Simulation summary

formula & space group & case & functional & result & experiment \\
\hline
CsCl-type AlPd & - & +1.6% (001) biaxial strain & GW (G₀W₀@PBEsol) & theoretical band gap 0.00 eV & - \\
SrO$_{6}$Br$_{2}$ & C2/c, no. 15 & - & HSE06 hybrid DFT & volume 16.8 Å³ per atom & - \\
Ta$_{2}$TiZrN$_{4}$ & Pmm2, no. 25 & +1% (001) biaxial strain & r2SCAN meta-GGA & volume 10.9 Å³ per atom & - \\
TaTi$_{5}$Sb$_{2}$ & P$\bar{4}$m2, no. 115 & under uniaxial strain of -1% in the [001] direction & r2SCAN meta-GGA & theoretical band gap 0.00 eV & - \\
InCs$_{2}$H$_{4}$F & P4/mmm, no. 123 & - & SevenNet-0 (machine-learned potential) & formation energy -0.65 eV per atom & - \\
C$_{6}$H$_{18}$BGaO & P2$_{1}$/c, no. 14 & - & PET-OMAD-S+D3(BJ) (machine-learned potential) & volume 8.1 Å³ per atom & volume = 9.26 Å³/atom (190 K, diffraction) \\
Hf$_{3}$PO & Cmcm, no. 63 & - & SevenNet-l3i5 (machine-learned potential) & shear modulus (Hill average) 64.30 GPa; Young's modulus (Hill average) 171.5 GPa; Poisson's ratio (Hill average) 0.334; longitudinal speed of sound in a polycrystal 4.584 km/s; transverse speed of sound in a polycrystal 2.291 km/s; elastic Debye temperature 305.0 K & - \\
Li7Ni2 & P-31m & - & DFT-LDA & volume 13.0 Å³ per atom & - \\
AlPu$_{3}$ & P4mm, no. 99 & - & PBEsol+U & density of states within about 0.4 eV of the Fermi level 2.469 states/eV per atom; largest spin moment on one atom 3.904 μB & - \\
MoBaS$_{3}$ & Pm$\bar{3}$m, no. 221 & - & HSE12 & theoretical band gap 0.00 eV & - \\
Fe$_{5}$Si & P$\bar{3}$m1, no. 164 & +1% (0001) biaxial strain & DFT (PBEsol) & volume 10.8 Å³ per atom & - \\
Sc$_{2}$SbAs & R$\bar{3}$m, no. 166 & - & OFR2 & volume 22.3 Å³ per atom & - \\